DFT results

Task: estimate the r2SCAN result for Al2AsSb (space group P3m1).
Answer: volume 26.1 Å³/atom

Task: estimate the MACE-MPA-0 (machine-learned potential) result for Be2Si2BiSb3 (space group #5).
Answer: volume 25.8 Å³/atom

Q: What does r2SCAN give for CaAuZn2Si (space group #107) (-3.6% uniaxial strain parallel to [100])?
A: The volume is 18.3 Å³/atom.

Q: What does M06-SX give for CsAlO2 (caesium aluminate) (space group #141)?
A: The volume is 16.7 Å³/atom.
In experiments on CsAlO2 (Fd-3m), the volume is 16.60 Å³/atom (diffraction).

Task: estimate the r2SCAN result for PdF3 (palladium(II) hexafluoropalladate(IV)) (space group #167).
Answer: volume 13.2 Å³/atom
As measured, PdF3 (R-3c) has a volume of 12.78 Å³/atom (diffraction).

Task: estimate the HSE06 result for Cu2ZnTiS2Se2 (space group #42).
Answer: volume 20.7 Å³/atom

Q: What does r2SCAN+D3(BJ) give for CdZn4Se2Te3 (space group #160)?
A: The volume is 27.0 Å³/atom.

Task: estimate the EAM (force field) result for W2NiAl3 (space group R-3m) (remark: doubtful: it relaxed to a cell whose proportions differ from the given one's by over 8%).
Answer: volume 15.3 Å³/atom